DFT results

| crystal | symmetry | case | functional | remark | result | observed |
|---|---|---|---|---|---|---|
| O1 Zn1 | P3m1, #156 | ε_biax = +1.2% in the (0001) plane | DD-RSH-CAM | - | computed minimum direct energy gap 3.745 eV | unstrained O1 Zn1 (hexagonal, P63mc): band gap 3.35 eV |
| Al1 Na1 Se2 | P-3m1, #164 | - | PET-OMat-S (machine-learned potential) | - | wavenumber of the lowest-lying optical phonon at the Brillouin zone centre (negative if imaginary) 112.2 cm⁻¹; Tr(κ_L)/3 at 300 K 3.557 W/mK; in-plane (⊥ c) lattice thermal conductivity at 300 K 4.348 W/mK; κ_L,c(300 K) 1.973 W/mK; isotopically pure lattice thermal conductivity κ_pure at 300 K, averaged over x, y and z 3.604 W/mK | - |
| MgCuO2 | Cmme | - | r²SCAN+D3(BJ) | - | density of electronic states g(E) within roughly 0.2 eV on either side of the Fermi level 0.253 states/eV per atom | - |
| face-centered cubic Ir | - | - | MS2 | - | computed band gap 0.00 eV | band gap 0 eV (a metal, no gap) |
| K3 Lu3 S4 Se2 | C2/m, #12 | - | GGA-PBEsol | doubtful | electron effective mass 0.54 m_e | - |
| Bi1 Na1 Te2 Zr2 | R-3m, #166 | - | GGA-PBEsol | - | enthalpy of formation -0.70 eV/atom | - |
| Sc2Zr2CoNiZn2 | I4mm | - | r²SCAN | - | a 4.558 Å; unit-cell parameter c 13.15 Å; volumetric mass density 6.332 g/cm^3; mean NN distance 2.748 Å; shortest Ni–neighbor distance in the first coordination shell 2.741 Å; longest center-to-vertex distance in the Ni coordination polyhedron 2.766 Å | - |
| As1 Mg1 O3 | R-3, #148 | - | DFT-LDA | doubtful: it includes the strain energy of another functional's geometry | enthalpy of formation -2.07 eV/atom | - |
| Ge1 Pb3 Ti8 | Imm2, #44 | - | GGA-PBEsol | - | volume 17.7 Å^3/atom | - |
| Al1 In3 N3 P1 | P3m1, #156 | - | r²SCAN | - | density of electronic states g(E) within roughly 0.2 eV on either side of the Fermi level 0.075 states/eV per atom | - |
| Ge1 In3 La2 | Pmm2, #25 | - | HSE | - | enthalpy of formation -0.65 eV/atom | - |
| F6 I1 K1 | R-3, #148 | - | r²SCAN+D4 | without LO-TO splitting | highest-frequency Γ mode without LO–TO splitting 570 cm⁻¹ | - |
| K4 Sb2 Zn1 | R-3m, #166 | - | PET-OMAD-S+D3(BJ) (machine-learned potential) | - | volume 38.5 Å^3/atom | - |
| Ca2 I1 O6 Sc1 | R3, #146 | - | HSE | - | enthalpy of formation -2.20 eV/atom | - |
| ordered In0.5Al0.5P0.25Sb0.75 | P3m1, #156 | same cell size and shape as In2Ga2PSb3 | HSE | without LO-TO splitting | highest-frequency Γ mode without LO–TO splitting 416 cm⁻¹ | - |
| Ge5SSe3Te | I4mm | - | r²SCAN | - | enthalpy of formation -0.10 eV/atom | - |
| ordered AlAs0.2Sb0.8 | R3m, #160 | sheared by +2.25% between the [0001] and [11-20] axes | r²SCAN | - | strain energy 1.345 meV atom⁻¹; shearing stress (τ) 0.681 GPa | - |
| Pb1 Ti2 | Cmcm, #63 | - | optB88-vdW | - | density of electronic states g(E) within roughly 0.2 eV on either side of the Fermi level 1.242 states/eV per atom | - |
| ordered In0.4Ga0.4Al0.2As | R3m, #160 | - | PET-MAD-S 1.6 (machine-learned potential) | - | enthalpy of formation -0.42 eV/atom | - |
| Al1 Ge1 Te3 | P-31m, #162 | same cell size and shape as AlSiTe3 | r²SCAN+rVV10+SOC | - | computed minimum direct energy gap 1.048 eV | - |
| Ti2Bi | I4/mmm | - | DFT-LDA | - | volume 19.0 Å^3/atom | - |
| Bi2 Ca1 O6 Ti1 | R3, #146 | - | MACE-MPA-0 (machine-learned potential) | - | volume 14.7 Å^3/atom | - |
| Ba1 Pb3 Se4 | Cmmm, #65 | - | HSE | - | computed minimum direct energy gap 1.309 eV | - |
| C1 Ge1 Ta2 | R3m, #160 | - | mBEEF | - | density of electronic states g(E) within roughly 0.2 eV on either side of the Fermi level 0.299 states/eV per atom; average electron speed at the Fermi level 6.249 10⁵ m/s | - |
| Cu1 O6 V2 | P-1, #2 | [001] axis strained uniaxially by +1% | HSE | - | a 3.589 Å; b-axis lattice constant 5.061 Å; unit-cell parameter c 6.862 Å; volumetric mass density 3.650 g/cm^3; mean NN distance 1.719 Å; shortest V–neighbor distance in the first coordination shell 1.629 Å | Cu1 O6 V2 (triclinic, P-1): a = 9.168, b = 3.543, c = 6.478 Å (crystal structure determination, on the paper's own axes) |
| Al1 O3 Pb1 | P-31m, #162 | - | MACE-MPA-0 (machine-learned potential) | - | volume 16.3 Å^3/atom | - |
| Co1 Mn1 | Pmma, #51 | (001)-plane biaxial strain: +1%, cell clamped out of plane | PET-OMat-S (machine-learned potential) | - | strain energy 2.870 meV atom⁻¹; ⟨σ_∥⟩ (tension positive) 4.545 GPa | - |
| fergusonite LaNbO4 | - | (010)-plane biaxial strain: +2%, cell clamped out of plane | GGA-PBEsol | - | wavenumber of the lowest-lying optical phonon at the Brillouin zone centre (negative if imaginary) 101.1 cm⁻¹; average electronic part of the relative permittivity 4.829; direction-averaged n(0) 2.197 | unstrained LaNbO4 (C2/c): refractive index 2.2 (at 589 nm, greatest principal value) |
| Ba3 Mg1 N1 | Pm-3m, #221 | - | GGA-PBEsol | - | enthalpy of formation -0.25 eV/atom | - |
| ordered Ga0.4Al0.6P0.8As0.2 | Imm2, #44 | pressurized to 4 GPa | GFN1-xTB (tight binding) | - | wavenumber of the lowest-lying optical phonon at the Brillouin zone centre (negative if imaginary) 61.89 cm⁻¹ | - |
| Ag1 Au1 Ca1 Cd1 Mg1 | C2221, #20 | - | MS1 | - | volume 22.8 Å^3/atom | - |
| Pd1 V5 | Cmmm, #65 | - | HSE | - | bulk elastic modulus 211 GPa | - |